Ir2Zn2B (Cmcm): theory against experiment

### Volume
| source | value | notes |
|---|---|---|
| DFT (r2SCAN) | 12.65 Å³/atom | calculated |
| expt. | 12.73 Å³/atom | diffraction |